Calculated properties

Calculations on monoclinic NaOH [P21/m] with GGA-PBE yield a volume of 11.1 Å³/atom. Experiment gives it a volume of 10.98 Å³/atom (diffraction). With GGA-PBE, we obtain for Fe [Fm-3m] (remark: doubtful) a volume of 10.3 Å³/atom. Measurements on it find a volume of 11.58 Å³/atom (diffraction). With GGA-PBE, we obtain for tetragonal hafnium(IV) sulfide [#137] a volume of 20.4 Å³/atom. Calculations on ZnMn2Te4 [Fd-3m] (-0.75% biaxial strain in the (111) plane) with CHGNet 0.3.0 (machine-learned potential) yield a volume of 27.7 Å³/atom. Calculations on trigonal Al7Rh3TaW [#149] with r2SCAN meta-GGA yield a volume of 14.9 Å³/atom. Calculations on cubic AlCu2Ni [#216] (at 6 GPa) with PET-MAD-S 1.6 (machine-learned potential) yield a volume of 11.2 Å³/atom. With PET-OMAD-S (machine-learned potential), we obtain for rhombohedral VTiC2 [#166] (under biaxial strain of -3% in the (11-20) plane) a volume of 8.9 Å³/atom. Calculations on trigonal BiBe2I [#156] with RPBE+D3 yield a volume of 27.0 Å³/atom. Calculations on orthorhombic InTaScAs [#59] with GGA-PBEsol yield a volume of 20.3 Å³/atom. With GGA-PBE, we obtain for Hf2W5N7 [C2/m] a volume of 10.8 Å³/atom. With optB88-vdW, we obtain for B2 FeRh [Pm-3m] a volume of 13.5 Å³/atom. When it is measured, the volume is 13.41 Å³/atom (diffraction). Calculations on Sm2ZnVO6 [P4/mmm] with GGA-PBEsol yield a volume of 11.3 Å³/atom. With GGA-PBEsol, we obtain for orthorhombic Fe2BaP2I2 [#71] (-0.5% strain applied along the [100] axis) a volume of 25.8 Å³/atom. With PET-OMAD-S (machine-learned potential), we obtain for tetragonal Pb4Pt [#125] (at 1.5 GPa) a volume of 26.1 Å³/atom. In the lab, Pb4Pt (P4/nbm) at ambient pressure shows a volume of 26.55 Å³/atom (diffraction). With SevenNet-0 (machine-learned potential), we obtain for tetragonal Al5NiCo4 [#83] (under biaxial strain of -2.4% in the (001) plane) a volume of 11.5 Å³/atom. Calculations on rhombohedral cesium hexafluoroniobate(V) [#148] (-0.5% strain applied along the [0001] axis) with optB88-vdW yield a volume of 17.5 Å³/atom. In the lab, unstrained CsNbF6 (R-3) shows a volume of 18.22 Å³/atom (diffraction). Calculations on hexagonal CuCo [#187] with CHGNet 0.3.0 (machine-learned potential) yield a volume of 11.4 Å³/atom. Calculations on tetragonal ordered Ga0.5Al0.5N [#123] with SCAN yield a volume of 8.9 Å³/atom. With GGA-PBEsol, we obtain for tetragonal ordered Ta0.5Nb0.5Ru [#99] (under biaxial strain of +3% in the (110) plane) a volume of 15.9 Å³/atom. With PET-OMAD-S (machine-learned potential), we obtain for rhombohedral MgGeSi [#160] a volume of 19.6 Å³/atom. Calculations on Tl2Te5 [I4/m] with GGA-PBEsol yield a volume of 33.4 Å³/atom. With EAM (force field), we obtain for tetragonal Pb2Pd [#140] (at 1.5 GPa) (remark: doubtful: it relaxed to a cell whose proportions differ from the given one's by over 8%) a volume of 24.5 Å³/atom. As measured, Pb2Pd (I4/mcm) at ambient pressure has a volume of 22.95 Å³/atom (diffraction). With GGA-PBEsol, we obtain for trigonal LiAg2Cl2Br [#156] (under biaxial strain of +3% in the (0001) plane) a volume of 20.5 Å³/atom. Calculations on tetragonal GaAlCu2S4 [#82] (under biaxial strain of -1% in the (001) plane) with PET-OMAD-S (machine-learned potential) yield a volume of 18.0 Å³/atom.